## HfVCN (space group P4/mmm, #123)
PBEsol results
remark: doubtful
V/N: 10 A^3/atom

## Sr2Ca2As2O (space group Cmm2, #35), periodic 2/2 multilayer
PBEsol results
V/N: 25 A^3/atom

## LaBiTe2F2 (space group P3m1, #156), periodic 1/1 multilayer
rSCAN results
E_form: -2.0 eV atom⁻¹

## ferroelectric LiNbO3
PBEsol results
V/N: 10 A^3/atom
experiment: volume 10.62 Å³/atom (diffraction)